Simulation summary

NiPdCoFe3 [P3m1, #156] by GGA-PBEsol -> DOS within ~0.2 eV of EF 0.781 states/eV per atom, spin polarisation of the electronic states near the Fermi level -57.55 %, largest local magnetic moment (spin contribution) 2.667 Bohr magnetons, MAE per atom (> 0 for easy axis) 0.007 meV per atom, MCA energy density (+ easy axis, − easy plane) 0.101 MJ/m³, orbital magnetic moment of the most magnetic element 0.054 Bohr magnetons
Sn7Si2C [R3m, #160] by SOGGA -> DOS within ~0.2 eV of EF 0.307 states/eV per atom
PdF3 [R-3c], +3.6% biaxial strain in the (10-10) plane by LAK -> DOS within ~0.2 eV of EF 0.504 states/eV per atom
In2SnGeP4 [Fmm2, #42], +3% biaxial strain in the (001) plane by r²SCAN -> DOS within ~0.2 eV of EF 0.092 states/eV per atom, strain energy Es 12.86 meV per atom, mean in-plane stress σ∥ (positive = tensile) 2.806 GPa
Ru3B2 [Imma, #74] by r²SCAN -> DOS within ~0.2 eV of EF 0.726 states/eV per atom
ZrNbSe4 [P2/m], +1.5% uniaxial strain along [001] by HSE -> DOS within ~0.2 eV of EF 0.293 states/eV per atom
Al2In3P5 [C2/m, #12], -1.2% biaxial strain in the (001) plane by GGA-PBEsol -> DOS within ~0.2 eV of EF 0.412 states/eV per atom, strain energy Es 2.642 meV per atom, mean in-plane stress σ∥ (positive = tensile) -1.961 GPa
FePSe4 [C2/m] by r2SCAN-L -> DOS within ~0.2 eV of EF 0.160 states/eV per atom, spin polarisation of the electronic states near the Fermi level -72.66 %, largest local magnetic moment (spin contribution) 1.084 Bohr magnetons
GaIn4Sb5 [R-3m, #166] by TASK -> DOS within ~0.2 eV of EF 0.534 states/eV per atom
Al2Ni2PtCu [Amm2, #38], +1.6% uniaxial strain along [001], other dimensions held by SCAN+rVV10 -> DOS within ~0.2 eV of EF 0.413 states/eV per atom
Al3ReZr3Si2 [P-62m, #189], +1% uniaxial strain along [0001] by r²SCAN -> DOS within ~0.2 eV of EF 0.507 states/eV per atom, strain energy Es 0.977 meV per atom, uniaxial stress (+ tensile, − compressive) 1.897 GPa
Pd2CoTi2Si4 [P-3m1, #164], +1.6% uniaxial strain along [11-20] by LDA (VWN) -> DOS within ~0.2 eV of EF 0.597 states/eV per atom
1T-MoS2 [P-3m1], at 4 GPa by rev-vdW-DF2 -> DOS within ~0.2 eV of EF 0.427 states/eV per atom, average electron speed at the Fermi level 4.008 10⁵ m/s
Pd2Co3V [C2/m, #12], on the lattice of VCo3Ni2 by N12 -> DOS within ~0.2 eV of EF 1.166 states/eV per atom, spin polarisation of the electronic states near the Fermi level 0.66 %, largest local magnetic moment (spin contribution) 0.174 Bohr magnetons
Hf2Sc3N4 [R-3m, #166], +1% uniaxial strain along [0001] by r2SCAN+D3(BJ)-ATM -> DOS within ~0.2 eV of EF 0.313 states/eV per atom, strain energy Es 1.249 meV per atom, uniaxial stress (+ tensile, − compressive) 3.006 GPa
V4Mo3Ru2 [P-3m1], at 8 GPa by MS1 -> DOS within ~0.2 eV of EF 0.634 states/eV per atom
In2Au [Fm-3m, #225], -0.75% uniaxial strain along [111] by GGA-PBEsol -> DOS within ~0.2 eV of EF 0.344 states/eV per atom, average electron speed at the Fermi level 11.51 10⁵ m/s, strain energy Es 0.143 meV per atom, uniaxial stress (+ tensile, − compressive) -0.386 GPa
NiAg4 [I4/mmm] by MS0 -> DOS within ~0.2 eV of EF 0.521 states/eV per atom
Zr2HfSTe5 [Cm, #8], -0.5% biaxial strain in the (001) plane by HSE06+D3(BJ) -> DOS within ~0.2 eV of EF 0.118 states/eV per atom
Ag2Pd5As [I4/mmm, #139], -2.25% biaxial strain in the (110) plane, other dimensions held by r2SCAN-L -> DOS within ~0.2 eV of EF 0.460 states/eV per atom
TiTa4C5 [R-3m, #166] by GGA-PBEsol -> DOS within ~0.2 eV of EF 0.284 states/eV per atom
LiCu2Au [I-4m2, #119] by GGA-PBEsol -> DOS within ~0.2 eV of EF 0.257 states/eV per atom, average electron speed at the Fermi level 9.843 10⁵ m/s, VRH shear modulus G 44.03 GPa, Hill-averaged Young's modulus 117.5 GPa, C11 155.8 GPa, C12 109.9 GPa
PbMgKCs [Ama2, #40] by GGA-PBEsol -> DOS within ~0.2 eV of EF 0.433 states/eV per atom
Lu2C [R-3m] by GGA-PBEsol -> DOS within ~0.2 eV of EF 0.763 states/eV per atom, average electron speed at the Fermi level 2.281 10⁵ m/s, VRH shear modulus G 39.06 GPa, Hill-averaged Young's modulus 99.69 GPa, C11 175.5 GPa, C12 53.40 GPa
V2Ni2Se3S3 [Pm, #6] by r²SCAN -> DOS within ~0.2 eV of EF 0.575 states/eV per atom
Sc2PdCu [P4/mmm] by MS-PBEl -> DOS within ~0.2 eV of EF 0.645 states/eV per atom, average electron speed at the Fermi level 5.448 10⁵ m/s
RhNaCl6 [R-3, #148] by AM05 (remark: doubtful: the cells may be in different spin or electronic states, so their differences needn't come from the stated change) -> DOS within ~0.2 eV of EF 0.979 states/eV per atom
Au4Zr [I4/m, #87] by HSE -> DOS within ~0.2 eV of EF 0.262 states/eV per atom
θ-Ni2Si [P63/mmc, #194] by optB86b-vdW -> DOS within ~0.2 eV of EF 0.554 states/eV per atom
Au2InGa2 [P63/mmc] by r²SCAN -> DOS within ~0.2 eV of EF 0.312 states/eV per atom
Pb2SnZnTe4 [P4/mmm] by WC -> DOS within ~0.2 eV of EF 0.242 states/eV per atom
Fe3Ge [Pm-3m], +2% biaxial strain in the (001) plane by TM -> DOS within ~0.2 eV of EF 0.682 states/eV per atom, average electron speed at the Fermi level 2.767 10⁵ m/s, spin polarisation of the electronic states near the Fermi level -33.54 %, largest local magnetic moment (spin contribution) 2.298 Bohr magnetons, strain energy Es 5.586 meV per atom, mean in-plane stress σ∥ (positive = tensile) 3.248 GPa [lab value: unstrained Fe3Ge (Pm-3m): ordered moment 2.2 μB (for Fe, by magnetisation measurements)]